Calculated properties

Q: What does r²SCAN give for T2-Mo$_{5}$B$_{2}$Si ((001) in-plane biaxial strain of -1.2%)?
A: The density of states within about 0.4 eV of the Fermi level is 0.573 states/eV per atom, the energy relative to the unstrained cell is 5.482 meV/atom and the mean in-plane stress, positive in tension is -6.028 GPa.

Task: estimate the GGA-PBE result for TiTaNbAl9 in Fmm2.
Answer: theoretical band gap 0.00 eV

Task: estimate the PET-OMAD-S (machine-learned potential) result for trigonal ordered Sn$_{0.2}$Si$_{0.8}$C in P3m1.
Answer: lowest optical phonon at the zone centre (negative if imaginary) 97.94 cm⁻¹

Q: What does r²SCAN give for tetragonal CoRhNiAl$_{3}$ intermetallic in P4mm?
A: The density of states within about 0.2 eV of the Fermi level is 0.298 states/eV per atom, the spin polarisation near the Fermi level is 23.27 % and the largest spin moment on one atom is 0.779 μB.

Q: What does GGA-PBEsol give for orthorhombic InGa$_{2}$P$_{3}$ (indium gallium phosphide) in C222 (remark: without LO-TO splitting)?
A: The highest zone-center phonon is 368 cm⁻¹.

Task: estimate the PET-OMat-S (machine-learned potential) result for monoclinic ordered Sn$_{0.5}$Ge$_{0.5}$Te in Cm ((001) in-plane biaxial strain of +2.25%).
Answer: volume 31.6 Å³ per atom

Q: What does GGA-PBEsol give for tetragonal K$_{2}$CdHgCl$_{6}$ (potassium cadmium mercury chloride) in P4/mmm (at a pressure of 4.5 GPa)?
A: The volume is 25.4 Å³ per atom.

Task: estimate the GLLB-SC result for altaite (PbTe) ((110) in-plane biaxial strain of -1.5%).
Answer: theoretical smallest direct gap 1.387 eV
Measurements on unstrained PbTe (rocksalt, Fm-3m) find a smallest direct gap of 0.32 eV (300 K, direct).

Task: estimate the MACE-MPA-0 (machine-learned potential) result for monoclinic IrPt$_{2}$NiSi$_{4}$ (iridium platinum nickel silicide) in Pm.
Answer: shear modulus (Hill average) 78.69 GPa and Young's modulus (Hill average) 206.4 GPa

Q: What does MACE-MPA-0 (machine-learned potential) give for KRe2S6 in Fd-3m?
A: The lowest optical phonon at the zone centre (negative if imaginary) is -131.8 cm⁻¹.

Q: What does DFT-LDA give for B2NP in P-6m2?
A: The hole mass (harmonic mean over directions) is 0.096 m_e, the shear modulus (Hill average) is 49.93 GPa, the Young's modulus (Hill average) is 128.1 GPa, the elastic constant C11 is 476.8 GPa and the elastic constant C12 is 240.4 GPa.

Task: estimate the MACE-MPA-0+D3(BJ) (machine-learned potential) result for trigonal Cd$_{5}$ZnO$_{6}$ (cadmium zinc oxide) in P-3m1.
Answer: volume 12.7 Å³ per atom

Q: What does GFN1-xTB (tight binding) give for orthorhombic ordered Ga$_{0.5}$Al$_{0.5}$P in Pmn2$_{1}$?
A: The volume is 21.9 Å³ per atom.

Task: estimate the GGA-PBEsol result for cubic GaAs.
Answer: theoretical band gap 0.42 eV
When GaAs (F-43m) is measured, the band gap is 1.42 eV (zincblende, 300 K, spectroscopic ellipsometry).

Q: What does Stillinger-Weber (force field) give for rhombohedral ordered ZnSe$_{0.5}$Te$_{0.5}$ in R3m?
A: The volume is 25.6 Å³ per atom.

Q: What does PBE0@PBE give for Ba₂LaRuO₆ in R3̄ (P = 5 GPa)?
A: The theoretical band gap is 2.88 eV.

Q: What does r²SCAN give for half-Heusler YPtBi?
A: The shear modulus (Hill average) is 45.78 GPa, the Young's modulus (Hill average) is 118.6 GPa, the elastic constant C11 is 157.4 GPa, the elastic constant C12 is 66.29 GPa, the elastic constant C44 is 45.92 GPa and the Poisson's ratio (Hill average) is 0.295.

Task: estimate the optB88-vdW result for tetragonal Tc$_{2}$Al intermetallic in I4/mmm.
Answer: lowest optical phonon at the zone centre (negative if imaginary) 253.5 cm⁻¹

Q: What does GGA-PBE give for TiSi2O6 in C222 (-2.4% biaxial strain in the (100) plane)?
A: The theoretical smallest direct gap is 4.485 eV.

Task: estimate the GFN1-xTB (tight binding) result for wurtzite GaN (at a pressure of 7.5 GPa).
Answer: volume 12.1 Å³ per atom
As measured, GaN (P63mc) at ambient pressure has a volume of 11.52 Å³/atom (diffraction).

Task: estimate the GGA-PBE result for marcasite-type RuSb2 in Pnnm (-1.2% biaxial strain in the (001) plane).
Answer: theoretical band gap 0.00 eV
Experiment gives unstrained RuSb2 (Pnnm) a band gap of 0.3 eV (powder, 300 K, thermal activation of conductivity).

Q: What does GGA-PBEsol give for a sheet of RuNiI6?
A: The ionization energy is 5.23 eV.

Q: What does GGA-PBE give for orthorhombic Ba$_{2}$TiSnO$_{6}$ (barium titanium tin oxide) in Pmm2 (at a pressure of 12 GPa)?
A: The longest distance from Sn to its first shell of neighbours is 2.072 Å and the change in volume is -7.540 %.

Q: What does GGA-PBE give for a 2D sheet of ordered Sb$_{2}$S$_{0.5}$Se$_{2.5}$?
A: The ionization energy is 5.39 eV.